Compound & Symmetry & Functional & Remark & Result & lab value \\
\hline
Sb2S3 (100) on BaWO4 (001) & - & r²SCAN+rVV10 & - & work of separation W_sep 0.285 J m-2; shortest distance across the interface 2.77 Å; interfacial dipole 0.170 eV & - \\
Fm-3m MgO(100) on Fm-3m CdO(100) & - & r²SCAN+rVV10 with HSE06 band edges & - & valence band offset ΔE_v (positive if lower in CdO) -0.633 eV; conduction band offset ΔE_c (positive if lower in CdO) 5.18 eV & - \\
P-3m1 PtSe2(0001) on P42/mnm SnO2(110), fit 2 & - & r²SCAN+rVV10 & this method failed a lab check: work of separation & work of separation W_sep 0.459 J m-2 & - \\
Ga0.3125Al0.6875P–Ga0.6875Al0.3125P heterointerface, strained to GaP (110) & - & HSE06+SOC & - & conduction band offset ΔE_c (positive if lower in Ga0.3125Al0.6875P) 0.231 eV; valence band offset ΔE_v (positive if lower in Ga0.6875Al0.3125P) -0.215 eV; calculated E_g(Ga0.3125Al0.6875P) 2.19 eV; calculated E_g(Ga0.6875Al0.3125P) 2.21 eV & - \\
zinc-blende CdSe & - & HSE06 with spin-orbit coupling where it matters, at 300 K & - & HSE06 hole DOS mass 1.06 m_e & - \\
Sc4SiTe3 & P2/c & r²SCAN+rVV10 & - & bulk modulus K 69 GPa & - \\
Au (100) on SrSe (100), fit 2 & - & r²SCAN+rVV10 & this method failed a lab check: work of separation & work of separation W_sep 0.952 J m-2 & - \\
Tm/GaAs (110) metal-semiconductor junction & - & r²SCAN with HSE06 band edges & this method failed a lab check: a barrier's change between two contacts on one III–V crystal; this method failed a lab check: a barrier's change between two nitrides or other such compounds on Si or Ge; 4f levels left out & Φ_Bn 0.383 eV; Φ_Bp 0.843 eV & Tm on GaAs: Schottky barrier for electrons = 0.72 eV (film, 1e+16 carriers per cm³, MOCVD-grown GaAs, metal deposited in UHV, I-V) \\
Pt/InAs (001) metal-semiconductor junction & - & r2SCAN & - & interfacial energy γ 0.0331 J m-2 & - \\
LaP (100)/monoclinic Ga2O3 (100) junction & - & r²SCAN+rVV10 with HSE06 band edges & - & valence band offset ΔE_v (positive if lower in Ga2O3) 4.10 eV; conduction band offset ΔE_c (positive if lower in Ga2O3) 0.00978 eV & - \\
VIr3 (111) on Sr3SiO5 (110) & - & r²SCAN+rVV10 & this method failed a lab check: work of separation & work of separation W_sep 1.49 J m-2 & - \\
PtSTe on WTe2 & - & r²SCAN+rVV10 with HSE06 band edges & - & conduction band offset ΔE_c (positive if lower in WTe2) -0.149 eV & - \\
As (0001) on Cu (100), fit 3 & - & r²SCAN+rVV10 & - & work of separation W_sep 1.39 J m-2; shortest distance across the interface 2.33 Å; contact potential V_c -0.266 eV & - \\
NbP (101) on As2Se3 (010) & - & r²SCAN+rVV10 & this method failed a lab check: work of separation & work of separation W_sep 1.95 J m-2 & - \\
In0.0625Al0.5Ga0.4375As/In0.5625Al0.1875Ga0.25As0.8125P0.1875 on InP(001) & - & HSE06+SOC & - & conduction band offset ΔE_c (positive if lower in In0.0625Al0.5Ga0.4375As) -0.428 eV; valence band offset ΔE_v (positive if lower in In0.5625Al0.1875Ga0.25As0.8125P0.1875) 0.0503 eV; calculated E_g(In0.0625Al0.5Ga0.4375As) 1.40 eV; calculated E_g(In0.5625Al0.1875Ga0.25As0.8125P0.1875) 1.02 eV & - \\
BaPd (010) on LaMg3 (111) & - & r²SCAN+rVV10 & - & work of separation W_sep 1.18 J m-2; shortest distance across the interface 2.64 Å; contact potential V_c -0.251 eV & - \\
Ag (100)/LaVO4 (010) interface, fit 3 & - & r²SCAN+rVV10 with HSE06 band edges & this method failed a lab check: a barrier's change between two metals on one substrate & Φ_Bn 0.788 eV; Φ_Bp 4.33 eV & - \\
SrMg2Bi2 (0001) on NaYS2 (0001) & - & r²SCAN+rVV10 & - & work of separation W_sep 0.532 J m-2; shortest distance across the interface 2.81 Å; interfacial dipole 2.09 eV & - \\
Ni2In3 (0001) on cubic ZnS (110) & - & r²SCAN+rVV10 & this method failed a lab check: work of separation & work of separation W_sep 0.774 J m-2 & - \\
L12 ScGa3 & Pm-3m & r2SCAN & - & volume per atom 16.9 Å3/atom & volume = 17.17 Å³/atom (diffraction) \\
GaP (111)A on BiI3 (0001), fit 2 & - & r²SCAN+rVV10 & - & work of separation W_sep 0.525 J m-2; shortest distance across the interface 2.53 Å; interfacial dipole -0.433 eV & - \\
YIr2 (110) on LaRhO3 (100) & - & r²SCAN+rVV10 & - & shortest distance across the interface 2.02 Å; interfacial dipole 0.174 eV & - \\
CoGa/Si (110) metal-semiconductor junction & - & r²SCAN with HSE06 band edges & this method failed a lab check: a barrier's change between two nitrides or other such compounds on Si or Ge & Φ_Bn 0.626 eV; Φ_Bp 0.493 eV & - \\
trigonal La2O3 (01-11)/LaOS (110) junction & - & r²SCAN+rVV10 with HSE06 band edges & - & valence band offset ΔE_v (positive if lower in LaOS) -2.05 eV; conduction band offset ΔE_c (positive if lower in LaOS) 0.706 eV & - \\